Computed values

Q: What does PET-OMAD-S (machine-learned potential) give for TiRhIrIn [F-43m] (remark: without LO-TO splitting)?
A: The ω_max(Γ) is 207 cm^-1.

Q: What does SevenNet-l3i5 (machine-learned potential) give for La₂CuGe [Fm3̄m] (remark: without LO-TO splitting)?
A: The ω_max(Γ) is 125 cm^-1.

Q: What does PET-OMAD-S (machine-learned potential) give for Ag₂HgSiS₂Se₂ [Fmm2] (remark: without LO-TO splitting)?
A: The ω_max(Γ) is 466 cm^-1.

Q: What does GFN1-xTB (tight binding) give for In₅P₄Sb [Imm2] ((100)-plane biaxial strain: -2.4%) (remark: without LO-TO splitting)?
A: The ω_max(Γ) is 361 cm^-1.

Task: estimate the GGA-PBEsol result for TaN [P6̄2m] ((0001)-plane biaxial strain: +0.8%) (remark: without LO-TO splitting).
Answer: ω_max(Γ) 685 cm^-1

Q: What does r²SCAN give for Mn₂HgSeTe₂ [Cm] (remark: not the ground state; without LO-TO splitting)?
A: The ω_max(Γ) is 208 cm^-1.

Task: estimate the GGA-PBEsol result for chalcopyrite CuBS₂ (under uniaxial strain of +0.5% in the [110] direction) (remark: without LO-TO splitting).
Answer: ω_max(Γ) 660 cm^-1

Q: What does r²SCAN give for HfTe [I41md] (+2.25% shear strain between [110] and [001]) (remark: without LO-TO splitting)?
A: The ω_max(Γ) is 183 cm^-1.

Task: estimate the HSE result for CuScAl₄O₈ [R3m] (remark: without LO-TO splitting).
Answer: ω_max(Γ) 770 cm^-1

Q: What does rVV10 give for ZrPt2Se6 [P-3m1] (remark: without LO-TO splitting)?
A: The ω_max(Γ) is 245 cm^-1.

Q: What does r²SCAN give for BeAuVO₄ [I4̄] (remark: without LO-TO splitting)?
A: The ω_max(Γ) is 879 cm^-1.

Q: What does HSE06+D3 give for MgSnO₂ [I4mm] ((100)-plane biaxial strain: -0.5%) (remark: without LO-TO splitting)?
A: The ω_max(Γ) is 595 cm^-1.

Task: estimate the GGA-PBEsol result for CdAg₆Al [P4/mmm] (remark: without LO-TO splitting).
Answer: ω_max(Γ) 206 cm^-1

Q: What does PET-MAD-S 1.6+D3(BJ) (machine-learned potential) give for Hg₄SSe₂Te [I4̄2m] (remark: without LO-TO splitting)?
A: The ω_max(Γ) is 240 cm^-1.

Q: What does r²SCAN give for SiSnGe₂O₈ [Imm2] (remark: without LO-TO splitting)?
A: The ω_max(Γ) is 883 cm^-1.

Task: estimate the SevenNet-0+D3(BJ) (machine-learned potential) result for Bi₃SbS₃Te₃ [Pm] (remark: without LO-TO splitting).
Answer: ω_max(Γ) 211 cm^-1

Task: estimate the GGA-PBEsol result for In2Al2PBi3 [R3m] (remark: without LO-TO splitting).
Answer: ω_max(Γ) 397 cm^-1

Task: estimate the HSE result for Al₂PSb [R3m] (under uniaxial strain of +0.75% in the [0001] direction) (remark: without LO-TO splitting).
Answer: ω_max(Γ) 436 cm^-1

Task: estimate the r²SCAN result for CdSe [R3m] (under uniaxial strain of -3% in the [11̄00] direction) (remark: without LO-TO splitting).
Answer: ω_max(Γ) 200 cm^-1

Task: estimate the GGA-PBEsol result for Al3ScO6 [R-3] (remark: without LO-TO splitting).
Answer: ω_max(Γ) 785 cm^-1

Task: estimate the LDA result for Hf₃Mo [Immm] (remark: without LO-TO splitting).
Answer: ω_max(Γ) 195 cm^-1

Q: What does r²SCAN give for B₅N₃PAs [Imm2] (strained +2.25% in shear between [001] and [100]) (remark: without LO-TO splitting)?
A: The ω_max(Γ) is 1042 cm^-1.

Task: estimate the rVV10 result for trigonal Se [P3121] (-2.25% biaxial strain in the (10-10) plane, other dimensions held) (remark: without LO-TO splitting).
Answer: ω_max(Γ) 199 cm^-1
When unstrained Se (trigonal, P3121) is measured, the highest zone-centre phonon is 233 cm⁻¹ (vibrational spectroscopy).

Q: What does LDA give for L12 PtPd₃ (remark: without LO-TO splitting)?
A: The ω_max(Γ) is 234 cm^-1.

Task: estimate the PET-OMAD-S (machine-learned potential) result for TiVC [Pmn2₁] (remark: without LO-TO splitting).
Answer: ω_max(Γ) 702 cm^-1

Task: estimate the r²SCAN result for Pb₆S₅Se [P3̄m1] (remark: without LO-TO splitting).
Answer: ω_max(Γ) 234 cm^-1

Q: What does HSE03 give for HfZrZnIn [P4mm] (on the lattice of HfTiZnIn) (remark: without LO-TO splitting)?
A: The ω_max(Γ) is 217 cm^-1.

Q: What does GGA-PBEsol give for LaAlTe₂ [Pm] (ε = -3.6% along [001], all other strain components zero) (remark: without LO-TO splitting)?
A: The ω_max(Γ) is 298 cm^-1.

Q: What does GGA-PBEsol give for Sr₅SSe₄ [I4/mmm] (P = 2 GPa) (remark: without LO-TO splitting)?
A: The ω_max(Γ) is 240 cm^-1.

Task: estimate the HSE result for CdGa₂Se₄ [P4̄2m] (remark: without LO-TO splitting).
Answer: ω_max(Γ) 272 cm^-1
In the lab, CdGa2Se4 (I-4) shows a highest zone-centre phonon of 257 cm⁻¹ (single crystal, room-temperature Raman).

Q: What does HSE give for V₃In [Pm3̄n] (P = 6 GPa) (remark: without LO-TO splitting)?
A: The ω_max(Γ) is 265 cm^-1.

Task: estimate the GGA-PBEsol result for InBN2 [P-4m2] (at 4.5 GPa) (remark: without LO-TO splitting).
Answer: ω_max(Γ) 897 cm^-1